Computed values

Al3Si10P3 (Pmm2)
functional: DFT-HSE06
computed energy gap: 1.3 eV

orthorhombic Hf2TiIr3Zn3 (Cmcm)
functional: DFT-r2SCAN
volume per atom: 16 Å3/atom

orthorhombic Cu2Si2As3P (Pmn2_1), start: r²SCAN
functional: G₀W₀@r2SCAN
hot-electron lifetime at 2 eV (G0W0): 21.4 fs
inelastic mean free path (IMFP) of 2 eV electrons from G₀W₀: 8.2 nm
τh at 2 eV (G₀W₀): 2.8 fs
hole λ_inel (2 eV, G₀W₀): 0.7 nm
inelastic mean free path (IMFP) of 5 eV electrons from G₀W₀: 1.3 nm

orthorhombic NaNi2O4 (Pmmn)
functional: r2SCAN+U
ΔHf: -1.2 eV/atom

rhombohedral SrCaO2 (R-3m)
functional: DFT-HSE06
computed energy gap: 4.9 eV

monoclinic PbSe4 (P2_1)
functional: r2SCAN+rVV10
theoretical density: 6.14 g/cc
atomisation energy per atom: 3.01 eV/atom

(001) orthorhombic CaPt3O6 surface (Cmmm)
functional: DFT-r2SCAN
remark: may be polar
surface energy σ: 1.6 J/m^2

trigonal HgMo2Te2Se2 (P-3m1)
functional: DFT-HSE06
computed Eg^dir: 1.34 eV

monoclinic NdSe2 (P2_1/c)
functional: r2SCAN+rVV10
static dielectric constant κ: 32

(11-20) rhombohedral Li4Mo3CrSi4B4P16 surface (R3m), non-spin-polarized
functional: DFT-r2SCAN
workfunction: 4.8 eV

rhombohedral MgPdCu3Bi (R3m)
functional: DFT-r2SCAN
theoretical density: 9.28 g/cc
E_hull (compound itself excluded from the hull): 129 meV/atom
atomisation energy per atom: 3.41 eV/atom
total DOS at the Fermi energy: 0.196 per eV per atom

Y2Sc4Si6O21 (C2)
functional: DFT-r2SCAN
modulus of rigidity (G): 71 GPa
elastic modulus: 185 GPa

monoclinic Ta7Nb11Te24 (P2/m)
functional: rev-vdW-DF2
volume per atom: 24 Å3/atom

LiAl7 (P4/mmm)
functional: DFT-r2SCAN
ΔHf: 0.0 eV/atom

cubic K2Sn2O3
functional: DFT-r2SCAN
theoretical density: 4.13 g/cc
E_hull (compound itself excluded from the hull): -54 meV/atom
atomisation energy per atom: 3.98 eV/atom
measured: K2Sn2O3 (rhombohedral, R-3m): density = 3.98 g/cm³

orthorhombic In15AlO24 (Aea2)
functional: DFT-r2SCAN
volume per atom: 13 Å3/atom

rhombohedral CsTa3O8 (R-3c)
functional: DFT-HSE06
volume per atom: 19 Å3/atom

rhombohedral Mg2HfTi2C2O3 (R-3m)
functional: DFT-r2SCAN
net magnetic moment μ: 0.0 Bohr magnetons per atom

Ca3AgSn3 (C2/m)
functional: DFT-r2SCAN
bulk elastic modulus: 46 GPa

hexagonal Hf3V4N8 (P6_3/mmc)
functional: DFT-r2SCAN
bulk elastic modulus: 269 GPa

orthorhombic Ca2Sn, temperature: 600, bands: hse06, carriers: electrons, doping: 19
functional: strained cells' levels (r2SCAN, without spin-orbit coupling)
electron DP constant: 2.3 eV

trigonal YbBe2P2 (P-3m1)
functional: r2SCAN+rVV10
ΔHf: -0.9 eV/atom

Y5NiSe4 (I4/m)
functional: Meep, on r2SCAN
extinction ratio of the wire-grid polariser at a wavelength of 365 nm: 13.8 dB
wire-grid transmittance T at λ = 365 nm: 71 %

Zr3V3O (Fd-3m)
functional: DFT-r2SCAN
volume per atom: 16 Å3/atom
measured: volume = 16.09 Å³/atom (diffraction)

ZrNbMoO6(AsO4) (P42)
functional: r2SCAN+rVV10
ΔHf: -2.4 eV/atom

zinc-blende ZnPo, temperature: 300
functional: r2SCAN+rVV10
maximum directional lattice thermal conductivity at 300 K from the Boltzmann transport equation with r2SCAN: 10.84 W m-1 K-1
κL (avg., isotopically pure, 300 K, r2SCAN-BTE): 11.00 W m-1 K-1
four-phonon contribution to the total scattering rate of heat-carrying phonons at 300 K (BTE, r2SCAN): 44.4 %
Λ at κ_cum/κL = 0.5 (r2SCAN phonon BTE, 300 K): 238.9 nm
κ_lat along the a axis at 300 K from the phonon Boltzmann equation in r2SCAN: 10.84 W m-1 K-1
lattice thermal cond. κ_latt ∥ b (T = 300 K, r2SCAN, Boltzmann eq.): 10.84 W m-1 K-1

(11-20) hexagonal Au2Bi3 surface (P6_3/mmc)
functional: r2SCAN+rVV10
surface energy σ: 0.6 J/m^2

hexagonal ScIn2Ga3O9 (P6_3cm), temperature: 300
functional: Boltzmann equation in r2SCAN
lattice thermal conductivity (κxx + κyy + κzz)/3 at 300 K (r2SCAN, BTE): 10.98 W m-1 K-1
lattice thermal conductivity along the least conductive direction at 300 K (r2SCAN): 9.90 W m-1 K-1
highest-to-lowest directional ratio of lattice thermal conductivity κl at 300 K obtained by solving the BTE with r2SCAN force constants: 1.31
mean relative spectral width of the phonon modes at 300 K from Boltzmann transport theory at the r²SCAN level: 1.75 %
relative coherence contribution to the lattice thermal conductivity at 300 K (BTE, r2SCAN): 6.06 %

sulvanite-type Cu3VTe4, temperature: 300
functional: derived from AMSET without the carriers' screening of phonons (r2SCAN's bands fitted to HSE06's, with spin-orbit coupling), and from the phonons' Boltzmann equation (r2SCAN+rVV10)
ZT at optimal n-type doping (T = 300 K, calculated κL): 0.14

tetragonal ScHfZnGa3Al10 (P4mm)
functional: phonons alone in r2SCAN, at 300 K
r2SCAN electron mean free path at 300 K: 7.4 nm

monoclinic BeSiSe3 (Cc), pair: Be Si
functional: a learned potential, in random cells that it relaxed and DFT didn't
ordering energy ΔE_ord from a machine-learned interatomic potential, in cells optimised with that potential and not with DFT: 90 meV/atom

orthorhombic Cs3WSbTe3 (Pnma)
functional: DFT-HSE06
computed Eg^dir: 1.38 eV
computed fundamental gap including spin–orbit effects: 1.23 eV